DFT results

Ti5Al3C (space group P63/mcm) by DFT-r2SCAN => net magnetic moment 0.00 μB per atom
Mg3MnTe4 (space group I-42m) by DFT-HSE06 => calculated band gap 3.16 eV
chalcopyrite silver gallium ditelluride by DFT-r2SCAN => density 5.85 g/cm³, energy above competing phases -40 meV/atom, cohesive energy 2.90 eV/atom [lab value: density = 6.05 g/cm³ (chalcopyrite, X-ray), cohesive energy = 2.81 eV per atom (heat of atomization)]
half-Heusler TiNiSb by DFT-r2SCAN => volume 17.3 Å³ per atom [lab value: volume = 16.92 Å³/atom (diffraction)]
tetragonal BaMg<sub>4</sub>Pb<sub>2</sub> (space group P4<sub>2</sub>/mnm), no spin by DFT-r2SCAN => density 5.40 g/cm³, cohesive energy 2.42 eV/atom, states at Fermi level 0.407 per eV per atom
monoclinic Mn<sub>2</sub>VO<sub>5</sub> (space group C2/c) by r2SCAN+U => calculated band gap 0.85 eV
Bi2Te4O11 (space group C2/c), (101) surface by DFT-r2SCAN => ionization potential 6.02 eV
tetragonal MgCdZn<sub>2</sub>Se<sub>4</sub> (space group I-4) by DFT-HSE06 => calculated band gap 2.47 eV
filled skutterudite BaFe<sub>4</sub>Sb<sub>12</sub> by DFT-r2SCAN => formation energy -0.12 eV per atom
monoclinic CaCu<sub>2</sub>SiTeSe<sub>3</sub> (space group Cm), (010) slab by DFT-r2SCAN => surface energy 0.45 J/m²
FeSi-type PdGa by DFT-r2SCAN => bulk modulus 148 GPa
orthorhombic Sr<sub>4</sub>PdCu<sub>3</sub> (space group Pmm2) by DFT-r2SCAN => density 4.79 g/cm³, energy above competing phases 26 meV/atom, cohesive energy 3.06 eV/atom, states at Fermi level 0.45 per eV per atom
rhombohedral Rb<sub>3</sub>Au<sub>3</sub>Sb<sub>2</sub> (space group R-3m), temperature: 300 by Boltzmann equation in PBEsol => mean width of the phonons, as a share of their frequency, at 300 K by the Boltzmann equation in PBEsol 34.82 %
TiV5C6 (space group C2/m) by isotropic Eliashberg theory in r2SCAN => superconducting temperature by isotropic Eliashberg theory 14.7 K
α-YPS by HSE06, with r2SCAN's spin-orbit correction => calculated band gap in the photodiode 6.54 eV
Ra2Ta2O7 (space group Cmcm) by r2SCANh => volume 15.1 Å³ per atom